ordered CaAu5Al0.5Ga0.5 in P-4m2 by r2SCAN => cell volume per atom 19.0 Å^3/atom
α-nickel monosulfide by LDA => cell volume per atom 12.5 Å^3/atom; vs observed: volume 13.60 Å³/atom (diffraction)
Ta2W3 in P4/mmm by PET-OMAD-S (machine-learned potential) => cell volume per atom 16.4 Å^3/atom
HgZn2SSe2 in Cm by Stillinger-Weber (force field) => cell volume per atom 23.5 Å^3/atom
Mg2Hf2CuAgZn2 in P-4m2 by r2SCAN => cell volume per atom 17.0 Å^3/atom
Ti2Sn3S6Se4 in C2/m by vdW-DF-cx => cell volume per atom 23.3 Å^3/atom
MgPb4S2Se3 in R3m by r2SCAN+rVV10 => cell volume per atom 26.1 Å^3/atom
K2NaBi in P63/mmc by PET-OMAD-S (machine-learned potential) => cell volume per atom 38.6 Å^3/atom
MnCo3 in I4/mmm by MEAM (force field) => cell volume per atom 11.2 Å^3/atom
K4NaLiP2 in C2/m by PET-OMat-S+D3(BJ) (machine-learned potential) => cell volume per atom 27.7 Å^3/atom
Cs4CuAgNb2S8 in F222 by PBEsol => cell volume per atom 30.6 Å^3/atom
TaMo7W in Imm2 by r2SCAN => cell volume per atom 15.9 Å^3/atom
Hf2TiRh3 in P4/mmm by r2SCAN => cell volume per atom 16.3 Å^3/atom
Sr2Y2O5 in C2/m by MACE-MPA-0 (machine-learned potential) => cell volume per atom 16.5 Å^3/atom
BaCu2P2 in I4/mmm by MACE-MPA-0 (machine-learned potential) => cell volume per atom 19.7 Å^3/atom
W2Os4GaSn in P4/mmm by PET-OMAD-S (machine-learned potential) => cell volume per atom 15.0 Å^3/atom
Na4Cd4As3P in P-43m by PET-MAD-S 1.6 (machine-learned potential) => cell volume per atom 22.8 Å^3/atom
LuFeO3 orthoferrite by HSE06 => cell volume per atom 11.0 Å^3/atom; vs observed: volume 10.94 Å³/atom (diffraction)
ordered CdS0.25Te0.75 in P-43m by r2SCAN => cell volume per atom 32.6 Å^3/atom
Y5Bi4Sb in Immm by MACE-MPA-0 (machine-learned potential) => cell volume per atom 31.6 Å^3/atom
Cu3AgHg2Si2S8 in P1 by r2SCAN => cell volume per atom 20.0 Å^3/atom
ordered Hf0.25Ti0.75WAs2 in Cm by PET-OMAD-S (machine-learned potential) => cell volume per atom 16.7 Å^3/atom
AgCdHgBSe4 in I-4 by r2SCANh => cell volume per atom 23.9 Å^3/atom
Mg6ZnGa2 in P-62m by SevenNet-0 (machine-learned potential) => cell volume per atom 20.2 Å^3/atom